formula  symmetry  system  functional  remark  result  measured
WSiC2  P3m1  +2.25% biaxial strain in the (0001) plane  PBEsol  -  average DOS within approximately ±0.2 eV of the Fermi level 0.252 states/eV per atom; average Fermi velocity 4.652 10⁵ m/s; total energy per atom referenced to zero strain 16.38 meV atom⁻¹; average in-plane stress (σ_xx + σ_yy)/2 (tensile > 0) 9.912 GPa  -
ordered W0.125Mo0.875  P2/m  +0.8% biaxial strain in the (100) plane  PBE  -  average DOS within approximately ±0.2 eV of the Fermi level 0.639 states/eV per atom; total energy per atom referenced to zero strain 2.328 meV atom⁻¹; average in-plane stress (σ_xx + σ_yy)/2 (tensile > 0) 3.296 GPa  -
SmS  Fm-3m  -  revPBE  -  average DOS within approximately ±0.2 eV of the Fermi level 0.570 states/eV per atom; average Fermi velocity 2.057 10⁵ m/s; spin polarization around the Fermi energy 80.29 %; largest on-site spin moment 5.995 μ_B  -
CuS  P42/mmc  +3% biaxial strain in the (001) plane, other dimensions held  PBEsol+D3(BJ)  -  average DOS within approximately ±0.2 eV of the Fermi level 0.395 states/eV per atom; average Fermi velocity 6.231 10⁵ m/s  -
LaNi2BiSi  I4mm  on the lattice of LaNi2SnSi  RPBE  -  average DOS within approximately ±0.2 eV of the Fermi level 0.551 states/eV per atom  -
RbLaMn4As4  C2/m  -  PBE  doubtful  average DOS within approximately ±0.2 eV of the Fermi level 0.226 states/eV per atom  -
HfCr3N4  Pm-3m  -  PBEsol  not the ground state  average DOS within approximately ±0.2 eV of the Fermi level 0.471 states/eV per atom; spin polarization around the Fermi energy 45.54 %; Voigt–Reuss–Hill shear modulus 170.4 GPa; VRH Young's modulus 419.2 GPa; C11 560.9 GPa; C12 107.3 GPa  -
GaB3N2P2  Cm  -  r²SCAN+D3(BJ)  -  average DOS within approximately ±0.2 eV of the Fermi level 0.142 states/eV per atom  -
AlB3N3P  P3m1  at 0.5 GPa  PBE  -  average DOS within approximately ±0.2 eV of the Fermi level 0.092 states/eV per atom  -
hcp Co  -  +2% uniaxial strain along [0001]  PBEsol  -  average DOS within approximately ±0.2 eV of the Fermi level 0.884 states/eV per atom; average Fermi velocity 3.706 10⁵ m/s; spin polarization around the Fermi energy -64.49 %; largest on-site spin moment 1.592 μ_B; total energy per atom referenced to zero strain 4.947 meV atom⁻¹; uniaxial stress (tension positive) 7.655 GPa  unstrained Co (P63/mmc): ordered moment 1.71 μB (powder, for Co)
B11 TiAg  P4/nmm  +1.5% biaxial strain in the (001) plane, other dimensions held  PBE  -  average DOS within approximately ±0.2 eV of the Fermi level 0.473 states/eV per atom; total energy per atom referenced to zero strain 4.769 meV atom⁻¹; average in-plane stress (σ_xx + σ_yy)/2 (tensile > 0) 3.216 GPa  -
SrTi2HfO6  R32  -  LDA  -  average DOS within approximately ±0.2 eV of the Fermi level 0.552 states/eV per atom; spin polarization around the Fermi energy 7.19 %; largest on-site spin moment 0.128 μ_B  -